Calculated properties

bcc Nb by GGA-PBEsol -> lattice constant a 3.267 Å, density 8.850 g/cm³, mean distance to the nearest neighbour 2.829 Å, mean distance from Nb to its 8 nearest neighbours 2.829 Å [measured: a = 3.301 Å (bcc, 298 K), density = 8.57 g/cm³ (cubic, 298 K)]
awaruite (Ni3Fe) by GGA-PBE -> lattice constant a 3.541 Å, density 8.671 g/cm³, mean distance to the nearest neighbour 2.504 Å, mean distance from Fe to its 12 nearest neighbours 2.504 Å [measured: a = 3.552 Å (ordered Cu3Au type)]
FeBr2, sheet, two layers, turned 180°, Br over a deeper Br by rev-vdW-DF2 -> lattice constant a 3.670 Å, mean distance to the nearest neighbour 2.602 Å, height between the outermost atoms 9.284 Å, spacing of the two layers' centres 6.262 Å
ZrTiGe2 (space group No. 51) by GGA-PBEsol -> lattice constant a 7.611 Å, lattice constant b 3.812 Å, lattice constant c 4.720 Å, density 6.896 g/cm³, mean distance to the nearest neighbour 2.695 Å, mean distance from Zr to its 12 nearest neighbours 2.920 Å
CdInAlS4, freestanding sheet, two layers, turned 180°, S over S by PBE+D3(BJ) -> lattice constant a 3.832 Å, mean distance to the nearest neighbour 2.375 Å, height between the outermost atoms 22.73 Å, spacing of the two layers' centres 13.23 Å
GeBiSbTe4, freestanding sheet, two layers, parallel, Te over Ge by rev-vdW-DF2 -> lattice constant a 4.275 Å, mean distance to the nearest neighbour 3.003 Å, height between the outermost atoms 25.59 Å, spacing of the two layers' centres 14.37 Å
CuPt-ordered In2AsSb (space group R3m) by r²SCAN -> lattice constant a 4.481 Å, lattice constant c 21.98 Å, density 5.558 g/cm³, mean distance to the nearest neighbour 2.697 Å, mean distance from As to its 4 nearest neighbours 2.694 Å
YInCl2, sheet, two layers, turned 180°, Cl over Cl by PBE+D3(BJ) -> lattice constant a 3.608 Å, mean distance to the nearest neighbour 2.744 Å, height between the outermost atoms 15.60 Å, spacing of the two layers' centres 9.554 Å
SnBiSbTe4, freestanding sheet, two layers, parallel, Te over a deeper Te by rev-vdW-DF2 -> lattice constant a 4.389 Å, mean distance to the nearest neighbour 3.098 Å, height between the outermost atoms 25.17 Å, spacing of the two layers' centres 13.96 Å
ZnSnO3 (space group No. 160) by GGA-PBEsol -> lattice constant a 3.398 Å, lattice constant c 17.77 Å, density 6.506 g/cm³, mean distance to the nearest neighbour 2.037 Å, mean distance from Zn to its 5 nearest neighbours 2.052 Å
GaAlAs2 (space group R3m) by GGA-PBE -> lattice constant a 4.060 Å, lattice constant c 39.75 Å, density 4.329 g/cm³, mean distance to the nearest neighbour 2.483 Å, mean distance from As to its 4 nearest neighbours 2.486 Å
GaTe, freestanding sheet by PBE+D3(BJ) -> lattice constant a 4.071 Å, mean distance to the nearest neighbour 2.561 Å, height between the outermost atoms 5.018 Å
ZrGeSi (space group No. 43) by GGA-PBE -> lattice constant a 5.195 Å, lattice constant b 9.110 Å, lattice constant c 8.833 Å, density 6.099 g/cm³, mean distance to the nearest neighbour 2.706 Å, mean distance from Zr to its 14 nearest neighbours 3.037 Å
In3GaTe2Se2 (space group No. 156) by r2SCAN+D3(BJ) -> lattice constant a 4.104 Å, lattice constant c 17.23 Å, density 5.466 g/cm³, mean distance to the nearest neighbour 2.684 Å, mean distance from Se to its 3 nearest neighbours 2.622 Å
Bi2SeTe2, freestanding sheet, two layers, parallel, Te over Bi by PBE+D3(BJ) -> lattice constant a 4.262 Å, mean distance to the nearest neighbour 3.047 Å, height between the outermost atoms 17.54 Å, spacing of the two layers' centres 10.28 Å
KSnSb (space group No. 186) by r²SCAN -> lattice constant a 4.417 Å, lattice constant c 13.07 Å, density 4.203 g/cm³, mean distance to the nearest neighbour 3.130 Å, mean distance from Sn to its 3 nearest neighbours 2.916 Å [measured: a = 4.352, c = 13.14 Å (298 K, powder XRD)]
VS2, freestanding sheet, two layers, parallel, S over a hollow by PBE+D3(BJ) -> lattice constant a 3.137 Å, mean distance to the nearest neighbour 2.343 Å, height between the outermost atoms 8.774 Å, spacing of the two layers' centres 5.789 Å
SnS2, sheet, two layers, parallel, S over Sn by PBE+D3(BJ) -> lattice constant a 3.659 Å, mean distance to the nearest neighbour 2.579 Å, height between the outermost atoms 8.905 Å, spacing of the two layers' centres 5.943 Å
ScInAlN3 (space group No. 8) by GGA-PBE -> lattice constant a 5.916 Å, lattice constant b 10.31 Å, lattice constant c 5.324 Å, density 4.680 g/cm³, mean distance to the nearest neighbour 1.987 Å, β of the conventional cell 90.14 °
AuBiPCl (space group R3m) by rVV10 -> lattice constant a 4.106 Å, lattice constant c 22.04 Å, density 7.310 g/cm³, mean distance to the nearest neighbour 2.675 Å, mean distance from P to its 4 nearest neighbours 2.543 Å
SnBiSbS4, freestanding sheet, two layers, parallel, S over S by rev-vdW-DF2 -> lattice constant a 3.991 Å, mean distance to the nearest neighbour 2.783 Å, height between the outermost atoms 23.63 Å, spacing of the two layers' centres 13.61 Å
In2SeS, freestanding sheet by PBE+D3(BJ) -> lattice constant a 3.944 Å, mean distance to the nearest neighbour 2.597 Å, height between the outermost atoms 5.287 Å
HfSTe, freestanding sheet, two layers, turned 180°, Te over Hf by PBE+D3(BJ) -> lattice constant a 3.750 Å, mean distance to the nearest neighbour 2.650 Å, height between the outermost atoms 9.572 Å, spacing of the two layers' centres 6.350 Å
NiSO, sheet by rev-vdW-DF2 -> lattice constant a 3.067 Å, mean distance to the nearest neighbour 2.045 Å, height between the outermost atoms 2.146 Å